Simulation summary

compound	symmetry	case	functional	remark	result	observed
rhombohedral germanium telluride	-	-	GGA-PBEsol	-	volume per atom 26.0 Å3/atom	GeTe (Fm-3m): volume = 27.27 Å³/atom (diffraction)
tetragonal hafnium oxide	-	-	MS2	doubtful: it includes the strain energy of another functional's geometry	formation energy -3.48 eV per atom	HfO2 (phase not stated): formation enthalpy = -271.5 kcal/mol, or -3.924 eV/atom (298 K)
tetragonal HfZr3S8	I-42m, #121	-	GGA-PBE	-	hole eff. mass (directional harmonic avg.) 0.471 m0	-
rhombohedral CdHgTe2	R3m, #160	-0.5% uniaxial deformation along [1-100]	DFT-LDA	-	volume per atom 33.7 Å3/atom	-
orthorhombic magnesium chromite	Cmc21, #36	-	GGA-PBE	-	a-axis length 2.913 Å; b-axis lattice constant 9.403 Å; cell parameter along the c axis 9.750 Å; crystallographic density D_x 4.783 g/cc; mean distance to the closest neighbouring atom 1.992 Å	MgCr2O4 (spinel, Fd-3m): density = 4.41 g/cm³ (X-ray density)
GaB2Sb2P	Amm2	-	r2SCAN+rVV10	doubtful: a label or description may not fit the structure that was computed	d_avg (Sb site to first-shell neighbours) 2.137 Å	-
trigonal Al4PAs2Sb	P3m1, #156	lattice parameters set to Ga4PAs2Sb values	GFN1-xTB (tight binding)	without LO-TO splitting	top zone-centre optical mode 353 cm-1	-
tetragonal NbSiAs	P4/nmm, #129	-	GGA-PBE	without LO-TO splitting	top zone-centre optical mode 402 cm-1	-
tetragonal RbMnTe2	I-4m2, #119	biaxial ε_∥ = -1.5%, (001) plane	DFT-LDA	-	electronic density of states near the Fermi level (within about 0.2 eV) 0.402 states/eV per atom; avg. Fermi velocity v_F 3.957 10⁵ m/s; spin polarisation in the vicinity of the Fermi level 96.98 %; largest local spin magnetic moment μ_spin 3.941 Bohr magnetons; average in-plane stress (tensile positive) -0.220 GPa	-
PbBi2Se4	-	sheet	GGA-PBEsol	-	electron affinity χ 5.10 eV	-
monoclinic ScCu2InO4	C2/m, #12	biaxial ε_∥ = -3%, (001) plane	DFT-LDA	-	a-axis length 11.14 Å; b-axis lattice constant 3.126 Å; cell parameter along the c axis 5.735 Å; crystallographic density D_x 5.856 g/cc; mean distance to the closest neighbouring atom 1.861 Å; shortest In–X distance (X in the first shell) 2.126 Å	-
Ga2NP	R3m	-	PET-OMAD-S (machine-learned potential)	-	softest optical mode frequency at q = 0 (negative if unstable) 95.31 cm-1	-
orthorhombic GeSiO4	Cmmm, #65	-	r²SCAN	doubtful: it includes the strain energy of another functional's geometry	formation energy -2.35 eV per atom	-
monoclinic YGaAl2O6	Pm, #6	-	GGA-PBEsol	-	electron band mass 0.40 m0	-
wurtzite silicon carbide	-	uniaxial ε_[1-100] = +2.4%, ε_⊥ = 0	GLLB-SC	-	computed E_g (direct) 5.305 eV	unstrained SiC (3C, F-43m): smallest direct gap = 6.0 eV (298 K)
trigonal WMoS2Te2	P3m1, #156	-1.6% uniaxial deformation along [1-100]	HSE06@PBE	-	computed E_g (direct) 1.927 eV	-
tetragonal Li2TiWO6	P4/m, #83	-	GGA-PBEsol	-	volume per atom 10.5 Å3/atom	-
tetragonal Au2HgSiTe4	I-42m, #121	-	PET-OMAD-S (machine-learned potential)	-	volume per atom 30.5 Å3/atom	-
orthorhombic zinc indate	Pnma, #62	-	GGA-PBEsol	-	electron band mass 0.22 m0	-
monoclinic Ti3NiSi4	Pm, #6	+1.5% uniaxial deformation along [001]	GGA-PBE	-	electronic density of states near the Fermi level (within about 0.2 eV) 0.608 states/eV per atom; strain-induced change in total energy 0.430 meV atom⁻¹; uniaxial stress (tension positive) 0.491 GPa	-
TiTaS2Te2	-	sheet, -2% biaxial strain in its plane	GGA-PBE	-	electronic density of states near the Fermi level (within about 0.2 eV) 0.594 states/eV per atom	-
hexagonal SnGe	P63mc, #186	-	WC	-	volume per atom 28.5 Å3/atom	-
monoclinic In2Al4PAs5	Cm, #8	-	GGA-PBEsol	-	electron band mass 0.10 m0	-
orthorhombic LaTiNO2	Pmma, #51	at 5 GPa	GGA-PBE	-	electron band mass 0.46 m0	-
rock-salt CsBr	Fm-3m	-	GGA-PBE	-	electron band mass 0.39 m0	-
tetragonal indium monosulfide	I4/mcm, #140	-0.75% uniaxial deformation along [110]	DFT-LDA	-	mean transverse strain ε_trans 0.221 %	-
InGaTe2	R-3m	-	GGA-PBE	-	electronic density of states near the Fermi level (within about 0.2 eV) 0.451 states/eV per atom; avg. Fermi velocity v_F 8.521 10⁵ m/s	-
rhombohedral zinc metastannate	R32, #155	-	rigid-ion Morse (force field)	without LO-TO splitting	top zone-centre optical mode 771 cm-1	-
Sr4RhNbO8	C2/m	-	r²SCAN	-	volume per atom 14.2 Å3/atom	-
rhombohedral LiCa3MgB3N6	R-3m, #166	biaxial ε_∥ = +3.6%, (0001) plane	BLYP	-	strain-induced change in total energy 18.48 meV atom⁻¹; average in-plane stress (tensile positive) 6.097 GPa	-
cubic TiTaFe2	Fm-3m, #225	-	GGA-PBEsol	-	formation energy -0.33 eV per atom	-
monoclinic ZrTi6N7	C2/m, #12	biaxial ε_∥ = -1.5%, (001) plane	GFN1-xTB (tight binding)	-	volume per atom 9.1 Å3/atom	-